First-principles data

K2NiF4-type Ca2SiO4 was studied in B3PW91, where its computed smallest direct gap equals 7.239 eV.
SnGe2SiSe8 [P-4] was studied in PBEsol+D3(BJ), where its computed smallest direct gap equals 1.442 eV.
orthorhombic Zn2SnO4 [Pbam, orthorhombic] was studied in DD-RSH-CAM, where its computed smallest direct gap equals 4.489 eV.
Li2BeSi [F-43m] was studied in PBE0, where its computed smallest direct gap equals 1.995 eV.
Within DD-r2SCANH+SOC, Bi3InSe6 [R3m] (remark: doubtful: the k-points may have missed a band edge, or a crossing of bands) is found to have a computed smallest direct gap of 0.431 eV.
Within r2SCAN-L, tetragonal Na2TlPSe4 [I-42m, tetragonal] is found to have a computed smallest direct gap of 1.950 eV.
Within TASK, rhombohedral MgCN2 [R-3m, rhombohedral] (+2.25% biaxial strain parallel to (0001)) is found to have a computed smallest direct gap of 6.633 eV.
Within HSE06, orthorhombic SnHfSi2O8 [Cmmm, orthorhombic] is found to have a computed smallest direct gap of 4.727 eV.
Within r2SCAN+D4, antifluorite Mg2C is found to have a computed smallest direct gap of 2.003 eV.
Within RS-DDH, trigonal Al3PAs2 [P3m1, trigonal] (at 1.5 GPa) is found to have a computed smallest direct gap of 3.031 eV.
Within HSE06+D3, trigonal Sr2SeI2 [P-3m1, trigonal] is found to have a computed smallest direct gap of 4.417 eV.
Within r2SCAN+D3(BJ), cubic CaAgAs [F-43m, cubic] is found to have a computed smallest direct gap of 0.167 eV.
rhombohedral InScAl3N5 [R3m, rhombohedral] (uniaxially strained by -2.4% along [0001]) was studied in r2SCAN+D3(BJ)+SOC, where its computed smallest direct gap equals 2.194 eV.
orthorhombic ordered Sn0.25Si0.75 [Pmmn, orthorhombic] (ε_biax = -2.25% in the (010) plane, all other strains zero) was studied in B1WC, where its computed smallest direct gap equals 0.913 eV, its energy relative to the unstrained cell equals 15.80 meV/atom and its mean in-plane stress, positive in tension equals -4.951 GPa.
CdAl4As4Te [R3m] was studied in optB86b-vdW, where its computed smallest direct gap equals 0.706 eV.
monoclinic Cu4SnSiS6 [Cm, monoclinic] was studied in GW (G₀W₀@PBEsol), where its computed smallest direct gap equals 0.986 eV. When Cu2Sn0.5Si0.5S3 (alloy, Cc) is measured, the band gap is 1.4 eV.
Within HSE06, rhombohedral ordered Ga0.25Al0.75Sb [R3m, rhombohedral] is found to have a computed smallest direct gap of 1.282 eV.
orthorhombic GeTe2 [Fdd2, orthorhombic] (+1.5% biaxial strain parallel to (001)) was studied in GLLB-SC, where its computed smallest direct gap equals 1.496 eV.
tetragonal Ga2Te5 [I4/m, tetragonal] (+1.2% [001]/[110] shear strain) was studied in SCAN, where its computed smallest direct gap equals 1.253 eV. In the lab, Ga2Te5 (I4/m) shows a smallest direct gap of 1.36 eV (film, optical absorption corrected for scattering).
monoclinic Cu2CdSnS2Se2 [C2, monoclinic] (-0.75% biaxial strain parallel to (001)) was studied in M06-2X, where its computed smallest direct gap equals 3.687 eV.
orthorhombic HfS2 [Pca21, orthorhombic] was studied in SCAN, where its computed smallest direct gap equals 1.739 eV.
trigonal YGa4AlN6 [P3m1, trigonal] was studied in LC-ωPBE, where its computed smallest direct gap equals 8.216 eV.
rhombohedral YSI [R-3m, rhombohedral] was studied in HSE06+D3(BJ), where its computed smallest direct gap equals 3.715 eV.
Within HSE06+D3, beta-InSe (uniaxially strained by -1% along [11-20]) is found to have a computed smallest direct gap of 1.344 eV. When InSe (P63/mmc) is measured, the band gap is 1.34 eV (as the energy of the lowest free exciton, at 17 K, by optical absorption, on a single crystal).
rhombohedral PdZnF6 [R-3, rhombohedral] was studied in TASK, where its computed smallest direct gap equals 2.150 eV.
Within HSE06, PbCd3Se2S2 [C2] (+1.5% shear strain between [001] and [010]) is found to have a computed smallest direct gap of 2.667 eV.
monoclinic CaGe4O9 [C2, monoclinic] (-1% biaxial strain parallel to (010)) was studied in PBE0-1/3, where its computed smallest direct gap equals 6.843 eV.
orthorhombic Te2Se [Pnnm, orthorhombic] was studied in HSEsol, where its computed smallest direct gap equals 0.739 eV.
trigonal AlPSiSe [P3m1, trigonal] was studied in RS-DDH, where its computed smallest direct gap equals 2.610 eV.
Within LDA, triclinic WSCl4 [P-1, triclinic] (at 2 GPa) is found to have a computed smallest direct gap of 1.531 eV.
Within HSE06, 2H-ScCuO2 [P63/mmc] (-2% uniaxial strain along [1-100]) is found to have a computed smallest direct gap of 3.721 eV. As measured, unstrained ScCuO2 (3-layer polytype, R-3m) has an optical gap of 3.88 eV (powder, UV-vis absorption spectra).
Within HSE06, rhombohedral In3Al2P2As3 [R3m, rhombohedral] (ε_biax = +1% in the (0001) plane, all other strains zero) is found to have a computed smallest direct gap of 1.156 eV, an energy relative to the unstrained cell of 2.563 meV/atom and a mean in-plane stress, positive in tension of 1.601 GPa.